CaPt5 (space group P6/mmm, No. 191) (+2% biaxial strain parallel to (11-20)) was studied in PET-OMat-S (machine-learned potential), where its energy relative to the unstrained cell equals 12.34 meV/atom and its mean in-plane stress, positive in tension equals 5.309 GPa.
Within MACE-MPA-0 (machine-learned potential), YLaAl2O6 (space group R3, No. 146) (remark: without LO-TO splitting) is found to have a highest zone-center phonon of 684 cm-1.
SnSiO4 (space group Cmmm) (+3% shear strain between [010] and [100]) was studied in MACE-MPA-0 (machine-learned potential), where its energy relative to the unstrained cell equals 2.072 meV/atom and its shear stress equals 2.158 GPa.
Within DFT (PBE), TiGe (space group Fm-3m, No. 225) is found to have a bulk modulus of 110 GPa.
Hf2Zr2C3N (space group R3m, No. 160) (+1.5% axial strain in the [0001] direction) was studied in DFT (PBE), where its volume equals 13 Å³/atom.
Within PET-OMat-S (machine-learned potential), VSiC2 (space group P3m1, No. 156) (remark: without LO-TO splitting) is found to have a highest zone-center phonon of 788 cm-1.
Within MACE-MPA-0 (machine-learned potential), KCu2VSe4 (space group Ama2, No. 40) (-3% biaxial strain parallel to (100)) is found to have an energy relative to the unstrained cell of 6.910 meV/atom and a mean in-plane stress, positive in tension of -1.499 GPa.
Within DFT (PBEsol), SiCO4 (space group P63mc, No. 186) is found to have a calculated smallest direct gap of 5.832 eV.
Within r2SCAN+D3(BJ), Hf2TiS6 (space group C2/m, No. 12) is found to have an electron effective mass of 0.74 m_e.
Within CHGNet 0.3.0 (machine-learned potential), Th2SbN2 (space group I4/mmm, No. 139) (-3% biaxial strain in (001), no Poisson relaxation) is found to have a lowest optical phonon at the zone centre (negative if imaginary) of 29.31 cm⁻¹.
bismuth selenide chloride (space group Pnma, No. 62) was studied in PBE0@PBE, where its calculated band gap equals 3.0 eV.
TiSn (space group P-3m1, No. 164) was studied in BLYP, where its magnetic moment equals 0.5 μB/atom.
Within DFT (r2SCAN), Ag3In3Sn2 (space group Pmm2, No. 25) (under 1 GPa) is found to have a density of states within about 0.2 eV of the Fermi level of 0.342 states/eV per atom.
Within DFT (r2SCAN), CoRu (space group R-3m, No. 166) (remark: not the ground state; doubtful) is found to have a spin polarisation near the Fermi level of -13.39 % and a largest spin moment on one atom of 1.819 μB.
CuFeOS (space group Pm) was studied in BLYP, where its density of states within about 0.4 eV of the Fermi level equals 0.493 states/eV per atom and its largest spin moment on one atom equals 3.333 μB.
zinc-blende BP (space group F-43m) (-1% uniaxial strain along [110]) was studied in DFT (r2SCAN), where its calculated smallest direct gap equals 3.435 eV. When BP (F-43m) is measured, the smallest direct gap is 4.25 eV (film, photo- and electroreflectance).